First-principles data

Compound; Space group; Case; Theory; Remark; Result; experiment
WZrTiS6; -; sheet; PW91; -; enthalpy of formation -1.16 eV/atom; -
LiTaO3; Amm2; -; r²SCAN; -; enthalpy of formation -2.83 eV/atom; LiTaO3 (hexagonal, R3c): formation enthalpy = -1419.2 kJ/mol (298 K)
Ta₂NbVO₁₀; Pm; -0.75% axial strain in the [001] direction; GGA-PBE; -; "cell parameter a 3.965 Å; unit-cell edge length b 3.818 Å; lattice parameter c 12.69 Å; volumetric mass density 5.753 g cm⁻³; mean NN distance 1.842 Å; shortest center-to-vertex distance in the Ta coordination polyhedron 1.850 Å"; -
rock-salt NaCl; -; -1% axial strain in the [001] direction; GGA-PBEsol; without LO-TO splitting; highest optical phonon frequency at Γ 186 cm⁻¹; NaCl (Fm-3m): highest zone-centre phonon = 164 cm⁻¹ (film, far-infrared transmission)
Sr2ZrTiO6; Amm2; at 6 GPa; GGA-PBEsol; -; mean atomic volume 12.7 Å^3/atom; -
ordered MoS₀.₂₅Se₁.₇₅; Cm; -; PBE+D3(BJ); -; "cell parameter a 25.95 Å; unit-cell edge length b 3.261 Å; lattice parameter c 5.647 Å; volumetric mass density 6.897 g cm⁻³; mean NN distance 2.495 Å; β angle of the conventional unit cell 102.6 degrees"; -
LaScSi₂O₇; C2; under 8 GPa; GGA-PBEsol; -; "largest La–ligand distance in the first coordination shell 2.534 Å; volumetric change -5.914 %"; -
CoAuSi₂As₂; R3m; same cell size and shape as CoZnSi₂As₂; GGA-PBE; -; mean density of states in a window of roughly ±0.2 eV centred on EF 0.529 states/eV per atom; -
ZrPtS₄; P2/m; sheared by +6.75% between the [010] and [001] axes; DFT-LDA; -; theoretical minimum direct band gap 0.696 eV; -
In2Ge2O7; Fd-3m; +2.4% biaxial strain in the (001) plane; GGA-PBEsol; doubtful; directionally averaged hole effective mass (harmonic mean) 1.674 m0; -
Y3ScSi6N8O6; Cm; -0.5% uniaxial strain along [100]; GGA-PBEsol; -; "strain-induced change in total energy 0.295 meV atom⁻¹; σ_uniaxial (tensile > 0) -1.446 GPa"; -
delta-TiN; -; (001)-plane biaxial strain: +0.75%; PET-OMat-S (machine-learned potential); -; "strain-induced change in total energy 2.004 meV atom⁻¹; direction-averaged in-plane stress σip (positive for tension) 4.308 GPa"; -
wurtzite GaAs; P63mc; +1% biaxial strain in the (10-10) plane; GFN1-xTB (tight binding); without LO-TO splitting; highest optical phonon frequency at Γ 214 cm⁻¹; GaAs (P63mc): highest zone-centre phonon = 267 cm⁻¹ (nanostructure, Raman scattering at room temperature)
ordered Hf₀.₇₅Ti₀.₂₅O₂; Immm; (001)-plane biaxial strain: +0.75%; GGA-PBE; doubtful; effective mass of electrons 1.45 m0; -
HfSnO2; P321; -; GGA-PBEsol; -; "volumetric mass density 8.643 g cm⁻³; mean NN distance 2.091 Å; cell parameter a 5.373 Å; lattice parameter c 7.590 Å; average first-shell bond length around the Sn site 2.547 Å"; -
PbZrO₃; Amm2; -; DFT-LDA; -; mean atomic volume 14.1 Å^3/atom; volume = 14.36 Å³/atom (diffraction)
ordered GeS₀.₅Se₀.₅; P2₁/m; (001)-plane biaxial strain: +2.4%; GW (G0W0 from PBE); -; theoretical minimum direct band gap 1.523 eV; unstrained GeS0.5Se0.5 (alloy, Pnma): smallest direct gap = 1.38 eV (polarised absorption and photoreflectance)
AlBP₂; P-6m2; -; PET-OMAD-S (machine-learned potential); doubtful: it includes the strain energy of another functional's geometry; enthalpy of formation 0.52 eV/atom; -
SrPbSc4O8; Amm2; -; MACE-MPA-0 (machine-learned potential); -; enthalpy of formation -3.18 eV/atom; -
Fe3Ni; Fm-3m; at 6 GPa; CHGNet 0.3.0 (machine-learned potential); -; mean atomic volume 11.0 Å^3/atom; -
AlInO₃; R-3c; -; SevenNet-l3i5 (machine-learned potential); -; "Voigt–Reuss–Hill shear modulus 60.91 GPa; Young's modulus (Voigt–Reuss–Hill average) 163.3 GPa; C11 290.0 GPa; C12 224.1 GPa; C13 69.58 GPa; C33 270.8 GPa"; -
Cu₂GaAlSe₄; I-4; -; DFT-LDA; -; directionally averaged hole effective mass (harmonic mean) 0.163 m0; -
Pb₃Cd₂S₃Se₂; R3m; -; PET-OMat-S (machine-learned potential); -; softest optical mode frequency at q = 0 (negative if unstable) -44.19 cm⁻¹; -
Sc2YAlN4; Pmmm; at 5 GPa; GGA-PBEsol; -; mean atomic volume 11.1 Å^3/atom; -
ordered SnS₀.₂Te₀.₈; I4/mmm; -; PET-OMAD-S (machine-learned potential); -; mean atomic volume 29.6 Å^3/atom; -
ordered GaAs₀.₇₅Sb₀.₂₅; Cm; same cell size and shape as Al₄As₃Sb; GGA-PBEsol; -; theoretical Eg 0.00 eV; GaAs0.75Sb0.25 (alloy, F-43m): band gap = 1.08 eV (film, 300 K, photoemission)
HfTi₂TaSi₄; Pmmm; under 8 GPa; MACE-MPA-0 (machine-learned potential); -; mean atomic volume 14.8 Å^3/atom; -
Al₂B₄N₅As; Cm; -; rVV10; -; "volumetric mass density 2.590 g cm⁻³; mean NN distance 1.568 Å; cell parameter a 14.61 Å; unit-cell edge length b 2.617 Å; lattice parameter c 8.749 Å; β angle of the conventional unit cell 111.9 degrees"; -
ferroelectric LiNbO₃; R3c; (0001)-plane biaxial strain: -1.5%; DFT-LDA; -; mean atomic volume 10.0 Å^3/atom; unstrained LiNbO3 (R3c): volume = 10.55 Å³/atom (diffraction)
AgO4I; I-42m; +1% biaxial strain in the (001) plane, other dimensions held; HSE; -; theoretical minimum direct band gap 2.381 eV; -
LiGaO2; I41/amd; -; CHGNet 0.3.0 (machine-learned potential); -; mean atomic volume 9.1 Å^3/atom; LiGaO2 (Pna21): volume = 10.75 Å³/atom (diffraction)
W4C3Si5; Cm; -; PET-MAD-S 1.6 (machine-learned potential); -; enthalpy of formation 0.39 eV/atom; -